DFT results

- LiAu (lithium auride) in R-3m, #166: SCAN calculated band gap 0.00 eV
- K<sub>4</sub>ZnP<sub>2</sub> in R-3m, #166, [0001], [1-100] shear strain component = +1.5%: PBE calculated band gap 0.95 eV
- ZrGeO4 in Pmn21: MS2 calculated band gap 2.07 eV
- TaNbO<sub>5</sub> in P2/m, #10: HSE06 calculated band gap 4.05 eV
- In<sub>2</sub>PAs in P3m1, #156, ε_[0001] = -1.5%, uniaxial: GW (G₀W₀@PBE) calculated band gap 0.69 eV
- RuAl2 in I4/mmm, +1% biaxial strain in the (001) plane: PBEsol calculated band gap 0.00 eV [measured: unstrained RuAl2 (Fddd): band gap = 0.3 eV (polycrystal, 95% dense, Arrhenius fit of resistivity above 500 K)]
- SnO<sub>2</sub> (tin dioxide) in P3<sub>2</sub>21, #154: PBE calculated band gap 1.94 eV [measured: SnO2 (rutile, P42/mnm): band gap = 3.8 eV (powder, UV-vis-NIR diffuse reflectance)]
- Al<sub>2</sub>PI in P-6m2, #187, in the Al<sub>2</sub>PBr lattice: LDA calculated band gap 0.00 eV
- Si2GeN4 in P1, -0.5% uniaxial strain along [010]: GFN1-xTB (tight binding) calculated band gap 3.81 eV
- HgCd<sub>2</sub>SeTe<sub>2</sub> in I-4m2, #119: PW91 calculated band gap 0.00 eV
- ScAuZn in P6<sub>3</sub>/mmc, #194: PBE calculated band gap 0.00 eV
- macedonite (lead titanate), ε_[110] = +3%, uniaxial: r²SCANh calculated band gap 2.70 eV
- HfZrO4 in Pc, -1.5% biaxial strain in the (001) plane: PBEsol calculated band gap 4.01 eV
- SnSSe, ultrathin sheet, in the MoSSe lattice: HSEsol calculated band gap 0.00 eV
- MgCdZn<sub>2</sub>Te<sub>4</sub> in P3m1, #156: PBE calculated band gap 0.99 eV
- CuAu-I AlInAs<sub>2</sub>, ε_[110] = -0.8%, uniaxial: HSE06 calculated band gap 1.38 eV